Simulation summary

We ran r2SCAN on rhombohedral ordered In0.5Ga0.5Sb [R-3m, #166] and found that its volume is 25.9 Å³ per atom. We ran PBE on rhombohedral Sr2OSe [R-3m, #166] and found that its volume is 23.8 Å³ per atom. We ran PBEsol on orthorhombic CsLuTi2O6 [Amm2, #38] (at 3 GPa) and found that its volume is 12.1 Å³ per atom. When trigonal ZnS [P3121, #152] is calculated with PET-OMAD-S (machine-learned potential) (remark: doubtful), the volume is 15.8 Å³ per atom. Experiment gives ZnS (8-layer polytype, P63mc) a volume of 19.71 Å³/atom (diffraction). When tetradymite-type Sb2SeTe2 [R-3m, #166] is calculated with PBE+D3(BJ), the volume is 29.7 Å³ per atom. Experiment gives it a volume of 30.32 Å³/atom (302 K, diffraction). We ran PET-OMAD-S (machine-learned potential) on tetragonal ordered Sn0.25Ge0.75 [P-4m2, #115] and found that its volume is 25.6 Å³ per atom. When tetragonal BAlSb2 [P-4m2, #115] (under uniaxial strain of +1.2% in the [110] direction) is calculated with PBE, the volume is 24.2 Å³ per atom. We ran PBE on rhombohedral ordered In0.5Al0.5Te [R-3m, #166] (under uniaxial strain of -2.4% in the [11-20] direction) and found that its volume is 29.0 Å³ per atom. When Ag6SiMoO8 [R3] is calculated with PBE, the volume is 15.8 Å³ per atom. When rhombohedral ordered In0.5Ga0.5P0.5Sb0.5 [R3m, #160] is calculated with PET-OMat-S (machine-learned potential), the volume is 28.1 Å³ per atom. We ran MACE-MPA-0 (machine-learned potential) on orthorhombic RuNbO4 [Cmmm, #65] (under uniaxial strain of +1.2% in the [100] direction) and found that its volume is 11.7 Å³ per atom. When tetragonal Mn3Co3GaSi [P4mm, #99] is calculated with PBEsol, the volume is 11.1 Å³ per atom. When tetragonal Ba2NbPbO6 [P4/mmm, #123] is calculated with MACE-MPA-0 (machine-learned potential), the volume is 16.2 Å³ per atom. When trigonal ordered Cd0.5Hg0.5Te [P3m1, #156] (under uniaxial strain of -3% in the [11-20] direction) is calculated with PBEsol+D3, the volume is 32.4 Å³ per atom. We ran CHGNet 0.3.0+D3(BJ) (machine-learned potential) on BaH2 [Pnma] (+2.4% uniaxial strain along [100]) and found that its volume is 18.2 Å³ per atom. When unstrained BaH2 (Pnma) is measured, the volume is 18.54 Å³/atom (diffraction). When tetragonal ordered SrHf0.5Zr0.5O3 [P4/mmm, #123] is calculated with PBEsol, the volume is 13.9 Å³ per atom. We ran PET-MAD-S 1.6 (machine-learned potential) on vacancy-ordered double perovskite Rb2TeCl6 [Fm-3m, #225] ((001) biaxial strain, ε = -3.6%) and found that its volume is 29.1 Å³ per atom. Experiment gives unstrained Rb2TeCl6 (Fm-3m) a volume of 29.77 Å³/atom (diffraction). We ran PBE+D3(BJ) on cubic HgTe [F-43m, #216] and found that its volume is 35.0 Å³ per atom. In experiments on it, the volume is 33.70 Å³/atom (diffraction). When VN [Fm-3m] is calculated with r2SCAN, the volume is 8.7 Å³ per atom. As measured, it has a volume of 8.82 Å³/atom (293 K, diffraction). We ran PET-OMat-S (machine-learned potential) on MgZnF4 [P-421m] (+3% biaxial strain in the (001) plane) and found that its volume is 12.2 Å³ per atom. When SnGeTe2 [R-3m] is calculated with PBE, the volume is 29.7 Å³ per atom. When rhombohedral CaCN2 [R-3m, #166] is calculated with PBE, the volume is 14.9 Å³ per atom. Measurements on CaCN2 (R-3m) find a volume of 14.54 Å³/atom (diffraction). When Ba2La2MnO6 [I4/mmm] is calculated with PET-OMat-S (machine-learned potential), the volume is 17.7 Å³ per atom. When CsGaS2-mC16 [C2/c, #15] (under uniaxial strain of -0.5% in the [010] direction) is calculated with PBE, the volume is 33.1 Å³ per atom. As measured, unstrained CsGaS2 (C2/c) has a volume of 30.83 Å³/atom (diffraction). We ran PET-OMat-S (machine-learned potential) on SnGeSe2 [Pm] and found that its volume is 26.6 Å³ per atom. We ran PET-OMAD-S (machine-learned potential) on trigonal TaSiC2 [P3m1, #156] and found that its volume is 12.2 Å³ per atom. When KNi2F6 [C2/c] is calculated with PBE+U, the volume is 14.8 Å³ per atom. When trigonal MgZn5O6 [P31m, #157] ((10-10) biaxial strain, ε = +2%) is calculated with PBE, the volume is 12.6 Å³ per atom. When orthorhombic Al3B5C [Amm2, #38] ((001) biaxial strain, ε = +3%) is calculated with PBE, the volume is 9.2 Å³ per atom. We ran SevenNet-l3i5+D3(BJ) (machine-learned potential) on Hf2SnSiO8 [I-4m2] and found that its volume is 12.0 Å³ per atom. We ran GFN1-xTB (tight binding) on anatase TiO2 (under uniaxial strain of +1% in the [110] direction) and found that its volume is 10.2 Å³ per atom. Measurements on unstrained TiO2 (I41/amd) find a volume of 11.37 Å³/atom (298 K, diffraction). When trigonal GeSiCSn [P3m1, #156] is calculated with rVV10, the volume is 18.9 Å³ per atom.